Simulation summary

AlGaCu2S4 (Fmm2, #42) by GGA-PBEsol (remark: doubtful: it relaxed to a cell whose proportions differ from the given one's by over 8%) → calculated band gap 0.9 eV
Ag7Pt3 (C2/m, #12), biaxial ε_∥ = +0.75%, (001) plane by HSE → calculated band gap 0.0 eV
lead pyrophosphate (C2/m, #12) by HSE → calculated band gap 4.3 eV
Au2Cs4PSb (Amm2, #38) by HSEsol → calculated band gap 1.4 eV
1T-hafnium diselenide by ωB97X → calculated band gap 5.3 eV [observed: band gap = 1.1 eV]
In2PdNi (Pmmm, #47), P4/mmm ordering by HSE → calculated band gap 0.0 eV
Hg2GeSiAs4 (C2, #5) by GGA-PBEsol → calculated band gap 0.0 eV
Pb4Pd (Ccce, #68) by GGA-PBEsol → calculated band gap 0.0 eV
SnCu5Si (P4/mmm, #123) by r²SCAN → calculated band gap 0.0 eV
inverse Heusler CoMn2Si by PBEsol+DMFT → calculated band gap 0.0 eV
AlLaAs2O6 (R-3, #148) by HSE → calculated band gap 4.4 eV
InAl3SbAs3 (P3m1) by HSE → calculated band gap 1.0 eV
AlW4Mo5 (P4/mmm, #123) by HSE → calculated band gap 0.0 eV
arsenic(III) sulfide (Pnma, #62) by r²SCAN+D3(BJ) → calculated band gap 1.3 eV [observed: As2S3 (amorphous): optical gap = 2.32 eV (300 K, liquid quenched)]
Cd3BeTe4 (I-42m, #121) by LC-ωPBE → calculated band gap 6.4 eV
quicklime (P6_3mc, #186) by HSE → calculated band gap 4.8 eV [observed: CaO (rock-salt, Fm-3m): band gap = 7.09 eV]
PbGe3SSe3 (Cm, #8), -2.25% strain applied along the [010] axis by HSE → calculated band gap 0.6 eV
C12H12O4 (C2/m, #12), pressure: 4.5 GPa by DD-r²SCANH → calculated band gap 7.3 eV
MoSr3O6 (P2_1/c, #14), biaxial ε_∥ = +1%, (100) plane by r²SCAN → calculated band gap 2.7 eV
KTO (Pm-3m, #221), biaxial ε_∥ = -0.5%, (110) plane by HSE → calculated band gap 3.5 eV [observed: unstrained KTaO3 (Pm-3m): band gap = 3.6 eV (powder, diffuse reflectance absorption spectroscopy)]
HgZn2S2Te (I-4m2, #119) by DD-r²SCANH → calculated band gap 1.3 eV
tungsten diselenide (P-6m2, #187), +1.8% shear deformation between [11-20] and [1-100] by DD-RSH-CAM → calculated band gap 1.6 eV [observed: unstrained WSe2 (2H): band gap = 1.2 eV (bulk)]
PbLaCsF6 (P321, #150), P3 ordering, 40% unlike pairs by r²SCAN → calculated band gap 5.4 eV
SnCa2Ba (Cmcm, #63) by r²SCAN+D3(BJ)-ATM+SOC → calculated band gap 0.0 eV
C5H6N2O4 (P-1, #2), biaxial ε_∥ = +2%, (010) plane by HSE06+D3 → calculated band gap 5.0 eV
Zn2CdTe3 (P3m1, #156) by HSE → calculated band gap 1.7 eV
B7N2P5 (I-4m2, #119) by LAK → calculated band gap 1.1 eV
Co2NbB4 (Immm, #71), lattice parameters set to CrCo2B4 values by HSE → calculated band gap 0.0 eV
FeCrW (Imma, #74) by MS-B86bl → calculated band gap 0.0 eV
Gd2CN2O2 (P-3m1, #164), +1.5% biaxial strain in (0001), no Poisson relaxation by DD-RSH-CAM → calculated band gap 5.8 eV
diphosphorus trisulfide (P2_1/c, #14) by rev-vdW-DF2 → calculated band gap 2.0 eV
CrPtPd6 (P4/mmm) by r²SCAN+SOC → calculated band gap 0.0 eV